compound & space group & case & theory & result & observed \\
\hline
alpha-gallium & - & [100] axis strained uniaxially by -1% & GGA-PBEsol & density 6.080 g/cm^3; mean NN distance 2.478 angstrom; shortest Ga–X distance (X in the first shell) 2.478 angstrom; longest Ga–X distance (X = first-shell neighbor) 2.762 angstrom; mean lateral strain ε_lat 0.384 % & unstrained Ga (complex, Cmce): density 5.91 g/cm³ (298 K) \\
ZrWC2 & P-6m2 & - & PET-OMat-S (machine-learned potential) & lowest Γ-point phonon frequency excluding acoustic modes (imaginary reported as negative) 138.8 cm⁻¹ & - \\
wurtzite ZnSe & P63mc & - & r²SCAN & mean atomic volume 22.6 Å³/atom & volume 22.39 Å³/atom (diffraction) \\
HfTi2N3 & P-3m1 & - & GGA-PBE & mean atomic volume 10.4 Å³/atom & - \\